Computed values

According to PBEsol, AuGa5 [I4/mcm] has a computed band gap of 0.0 eV.
At the r2SCAN+D4 level, ZrPtGe [Pnma] shows a computed band gap of 0.0 eV.
At the an optimally tuned hybrid with spin-orbit coupling level, ZrP2S6 [P42/m] shows a computed band gap of 3.0 eV.
At the HSE06 level, BaCa2Bi2 [P-3m1] shows a computed band gap of 1.6 eV.
At the PBEsol level, PbCO3 [R3m] shows a computed band gap of 3.3 eV. Experimentally, PbCO3 (Pnma) has a band gap of 4.4 eV.
According to r2SCAN+rVV10, ε-MoO3 has a computed band gap of 2.3 eV. As measured, MoO3 (Pnma) has a band gap of 2.9 eV (direct).
According to r2SCAN+rVV10, CaTl5PbH [P4/nmm] has a computed band gap of 0.0 eV.
According to DD-r2SCANH with spin-orbit coupling, Pb2GeF8 [C2/m] has a computed band gap of 7.7 eV.
At the HSE06 level, In2TeSe2 [R3m] shows a computed band gap of 0.3 eV.
According to HSE06, Na2PbMgO4 [P2/m] has a computed band gap of 2.7 eV.
At the HSE06 level, Sr2Zr(CN2)4 [Pmna] shows a computed band gap of 3.6 eV.
At the r2SCAN+rVV10 level, CsGeIBr2 [P212121] shows a computed band gap of 2.9 eV.
At the HSE06 level, HgSCN [Pnnm] shows a computed band gap of 2.5 eV.
According to HSE06, CaSnTe2 [R-3m] has a computed band gap of 1.5 eV.
According to r²SCAN, AgCuS [Cmcm] has a computed band gap of 0.4 eV. Experiment gives AgCuS (room-temperature orthorhombic (beta), Cmc21) a band gap of 0.9 eV (optical diffuse reflectance).
According to HSE06, CsSn(CO3)F [Cm] has a computed band gap of 4.4 eV.
According to r²SCAN, Zn4O(BO3)2 [P1] has a computed band gap of 3.0 eV.
According to r²SCAN, Zr6MoBi2 [P-62m] has a computed band gap of 0.0 eV.
At the DD-r2SCANH with spin-orbit coupling level, Lu2ZrH2O4 [I4/mmm] shows a computed band gap of 3.4 eV.
At the r²SCAN level, ZrOS [R-3m] shows a computed band gap of 2.6 eV.
At the HSE06 level, CsKTeO3 [P-3m1] shows a computed band gap of 4.7 eV.
According to HSE06, MgB2O4 [R-3] has a computed band gap of 8.0 eV.
According to HSE06, RbNa2Nb3O9 [Pmc21] has a computed band gap of 3.5 eV.
According to HSE06, Y4O5Cl2 [R-3m] has a computed band gap of 5.7 eV.
According to r²SCAN, TaOs4 [I4/m] has a computed band gap of 0.0 eV.
At the HSE06 level, GaAlN2 [P3m1] shows a computed band gap of 3.9 eV.
At the r²SCAN level, Ca2MgPd3 [R-3m] shows a computed band gap of 0.0 eV.
At the HSE06 level, MgSnN2 [I-42d] shows a computed band gap of 2.2 eV. Measurements on MgSnN2 (alloy, Fm-3m) find a band gap of 2.3 eV.
According to HSE06, FeIn2GaTe4 [C2] has a computed band gap of 0.5 eV.
At the HSE06 level, Pt2Ge6Ir2S7 [Cmc21] shows a computed band gap of 1.9 eV.
According to HSE06, LaBiO2Se [I4mm] has a computed band gap of 2.2 eV.
At the HSE06 level, TlScTe3 [P21/c] shows a computed band gap of 1.4 eV.